Computed values

PBEsol gives Ti2Ir (I4/mcm) an enthalpy of formation of -0.6 eV atom⁻¹.
MS-B86bl gives AuCu4 (I4/mmm) an enthalpy of formation of 0.0 eV atom⁻¹.
PET-OMAD-S+D3(BJ) (machine-learned potential) gives Ga4NPAs2 (I-4) an enthalpy of formation of -0.3 eV atom⁻¹.
PET-MAD-S 1.6 (machine-learned potential) predicts that InPd₃ (Pmmn) has an enthalpy of formation of -0.5 eV atom⁻¹. As measured, InPd3 (I4/mmm) has a formation enthalpy of -212.6 kJ/mol (powder, 320 K, liquid-tin solution calorimetry).
LDA gives ScIn₂Cu₃O₆ (C2/m) (remark: doubtful: it includes the strain energy of another functional's geometry) an enthalpy of formation of -1.7 eV atom⁻¹.
r²SCAN predicts that Al₂MgB₆ (R-3m) has an enthalpy of formation of -0.1 eV atom⁻¹.
SOGGA gives AgAl₂BaSi (I4mm) an enthalpy of formation of -0.3 eV atom⁻¹.
HSE06 predicts that PdCo2InSb (P3m1) has an enthalpy of formation of 0.1 eV atom⁻¹.
AM05 gives MoZr₂Ta₂P₅ (P-6m2) an enthalpy of formation of -1.0 eV atom⁻¹.
PBEsol predicts that VPb₂O₄ (I4/mmm) has an enthalpy of formation of -1.7 eV atom⁻¹.
r2SCAN-L predicts that FeMnSe₂ (P-4m2) (remark: doubtful: it includes the strain energy of another functional's geometry) has an enthalpy of formation of -0.3 eV atom⁻¹.
PET-OMat-S (machine-learned potential) gives Cu₂BaSiSe₂Te₂ (C2) an enthalpy of formation of -0.6 eV atom⁻¹.
PET-OMAD-S (machine-learned potential) predicts that Al5N3PAs (Imm2) has an enthalpy of formation of -0.8 eV atom⁻¹.
r2SCAN+D4 gives Cs3SbS3 (R3m) an enthalpy of formation of -1.2 eV atom⁻¹.
PET-MAD-S 1.6 (machine-learned potential) gives AlGaCuTi (Pmmm) an enthalpy of formation of -0.4 eV atom⁻¹.
HSE06 predicts that ordered Sc₀.₆₂₅Al₀.₃₇₅N (Immm) has an enthalpy of formation of -1.7 eV atom⁻¹.
SevenNet-l3i5 (machine-learned potential) predicts that Y2ZrNiCu2Al3 (Amm2) has an enthalpy of formation of -0.5 eV atom⁻¹.
PBEsol gives AlInAu₂Se₄ (I-4) an enthalpy of formation of -0.3 eV atom⁻¹.
r²SCAN predicts that ZnIr₃W₂ (P4/mmm) has an enthalpy of formation of -0.3 eV atom⁻¹.
r²SCAN predicts that SnAg₄Mg (F-43m) has an enthalpy of formation of 0.0 eV atom⁻¹.
BEEF-vdW gives vanadium digermanide (I4/mmm) an enthalpy of formation of -0.1 eV atom⁻¹.
HSE06 predicts that Cu₂CdGeTeSe₃ (Cm) has an enthalpy of formation of -0.4 eV atom⁻¹.
HSE06 predicts that Cu₂Ta (P6/mmm) has an enthalpy of formation of 0.1 eV atom⁻¹.
vdW-DF-cx predicts that ZrMgNa₂Se₄ (P2/m) (remark: doubtful: it includes the strain energy of another functional's geometry) has an enthalpy of formation of -1.3 eV atom⁻¹.